Computed values

| Compound | Symmetry | Case | Functional | Remark | Result | experimental value |
|---|---|---|---|---|---|---|
| F5 Ga1 Rb2 | No. 123 | on the lattice of K2GaF5 | r²SCAN | without LO-TO splitting | highest zone-center phonon 540 cm⁻¹ | - |
| Ag3 Mg1 | No. 139 | - | r²SCAN | - | volume 17.4 Å³ per atom | Ag3 Mg1 (Pm-3m): volume 17.34 Å³/atom (diffraction) |
| Ta3 W2 Zr1 | No. 123 | - | GGA-PBEsol | - | elastic constant C33 276.6 GPa; elastic constant C44 64.21 GPa; Poisson's ratio (Hill average) 0.353; longitudinal speed of sound in a polycrystal 4.242 km/s; transverse speed of sound in a polycrystal 2.020 km/s; elastic Debye temperature 260.2 K | - |
| Hf1 S6 Sn1 Zr1 | No. 146 | at 2 GPa | r²SCAN+D3(BJ) | - | calculated band gap 0.60 eV | - |
| Cs2K2OIBr | I4mm | - | r²SCAN+D3(BJ)-ATM | - | static dielectric constant 6.5 | - |
| Ag1 Pd3 Ta6 | No. 38 | - | EAM (force field) | - | volume 17.6 Å³ per atom | - |
| IrIn6 | P4/mmm | -1% biaxial strain in the (001) plane | r²SCAN | - | density of states within about 0.2 eV of the Fermi level 0.465 states/eV per atom; energy relative to the unstrained cell 0.780 meV/atom; mean in-plane stress, positive in tension -0.694 GPa | - |
| Ga2PSb | R3m | - | optB88-vdW | - | calculated band gap 0.00 eV | - |
| IrAg7 | Fm-3m | +3% biaxial strain in the (001) plane | r²SCAN+SOC | - | volume 16.9 Å³ per atom | - |
| S2 Se4 Zr3 | No. 146 | - | LDA | - | hole mass (harmonic mean over directions) 0.576 m_e | - |
| Cs3OI | Pm-3m | - | WC | - | electron effective mass 0.31 electron masses | - |
| chalcopyrite CuGaTe2 | I-42d | +0.75% uniaxial strain along [001] | MACE-MPA-0 (machine-learned potential) | - | volume 28.4 Å³ per atom | - |
| Ba2 O1 P2 Sr2 | No. 139 | +2% biaxial strain in the (001) plane | HSE06 | - | strain normal to the (001) plane -1.018 % | - |
| Ge2Bi2TeSe5 | Cm | - | r²SCAN+D3(BJ) | - | electron effective mass 0.15 electron masses | - |
| Co4 Mo1 Ti5 | No. 123 | +1.5% biaxial strain in the (110) plane | r²SCAN+rVV10 | - | density of states within about 0.2 eV of the Fermi level 1.009 states/eV per atom; energy relative to the unstrained cell 4.758 meV/atom; mean in-plane stress, positive in tension 3.766 GPa | - |
| hcp Ar | No. 194 | at 2 GPa | HSE06+D3 | - | volume 30.9 Å³ per atom | - |
| Cs2 F5 O1 Sb1 | No. 107 | - | GGA-PBEsol | - | elastic constant C33 20.23 GPa; elastic constant C44 5.34 GPa; Poisson's ratio (Hill average) 0.331; longitudinal speed of sound in a polycrystal 2.218 km/s; transverse speed of sound in a polycrystal 1.114 km/s; elastic Debye temperature 133.5 K | - |
| Ba2TiMnSe6 | P-3m1 | +1.5% biaxial strain in the (0001) plane | r²SCAN+SOC | not the ground state | magnetic moment 0.30 μB per atom | - |
| beta-WSi2 | - | +1% biaxial strain in the (10-10) plane | r²SCAN | - | energy relative to the unstrained cell 4.469 meV/atom; mean in-plane stress, positive in tension 5.275 GPa | - |
| S1 Sb2 Se1 Te1 | No. 11 | +3% biaxial strain in the (010) plane, other dimensions held | r²SCAN+D3(BJ) | - | energy relative to the unstrained cell 5.276 meV/atom; mean in-plane stress, positive in tension 0.797 GPa | - |
| zinc-blende SiGe | F-43m | +3.6% uniaxial strain along [001] | PET-OMAD-S (machine-learned potential) | without LO-TO splitting | highest zone-center phonon 399 cm⁻¹ | Si0.5Ge0.5 (diamond-type random alloy, Fd-3m): highest zone-centre phonon 490 cm⁻¹ (film, 300 K, Raman scattering) |
| kesterite-type Cu2ZnSnSe4 | - | - | r²SCAN+SOC | - | volume 23.1 Å³ per atom | Cu2ZnSnSe4 (I-42m): volume 22.93 Å³/atom (diffraction) |
| CdI2-type VI2 | P-3m1 | -3% uniaxial strain along [1-100] | HSE06+D3 | - | lowest optical phonon at the zone centre (negative if imaginary) 87.47 cm⁻¹ | - |
| Cl4 F2 Rb2 Si1 | No. 12 | - | vdW-DF3-opt1 | - | volume 23.4 Å³ per atom | - |